formula & space group & method & longitudinal elastic wave velocity of the polycrystalline aggregate [km s⁻¹] & S-wave velocity V$_{S}$ of the polycrystalline aggregate [km s⁻¹] & elastic Debye temperature [K] & observed \\
\hline
C$_{2}$Cs$_{2}$Pt & P-3m1 & r²SCAN, from the elastic constants & 3.25 & 1.68 & 133 & - \\
MoO$_{3}$Y & Pnma & r²SCAN+U, from the elastic constants & 6.70 & 3.38 & 483 & - \\
beta′-MoO$_{3}$ & - & r²SCAN+U, from the elastic constants & 4.50 & 3.05 & 412 & MoO3 (Pnma): Debye temperature = 340 K (calorimetric, specific heat) \\
double perovskite Ba$_{2}$O$_{6}$ScTa & Fm-3m & r²SCAN, from the elastic constants & 6.51 & 3.81 & 522 & - \\
K2S3 & Cmc21 & r²SCAN, from the elastic constants & 3.95 & 2.24 & 245 & - \\
AgGaTe2 & I-42d & r²SCAN+rVV10, from the elastic constants & 3.49 & 1.71 & 182 & longitudinal speed of sound = 2.99 km/s, Debye temperature = 212 K (chalcopyrite) \\
CuPdS$_{3}$Sb & P2$_{1}$2$_{1}$2$_{1}$ & r²SCAN, from the elastic constants & 4.02 & 2.11 & 256 & - \\
Nd$_{2}$O$_{7}$Si$_{2}$ & C2/m & r²SCAN, from the elastic constants & 6.15 & 2.86 & 373 & - \\
langasite-type Al$_{3}$Ca$_{3}$NbO$_{14}$Si$_{2}$ & - & r²SCAN, from the elastic constants & 7.18 & 3.80 & 552 & - \\
Ag$_{2}$FeS$_{4}$Sn & I-4 & r²SCAN, from the elastic constants & 4.18 & 1.85 & 216 & - \\
ordered Mg$_{0.5}$Hg$_{0.5}$Te & P-4m2 & r²SCAN+rVV10, from the elastic constants & 3.14 & 1.49 & 152 & - \\
orthorhombic perovskite O$_{3}$SrZr & Pnma & r²SCAN, from the elastic constants & 7.18 & 4.07 & 560 & - \\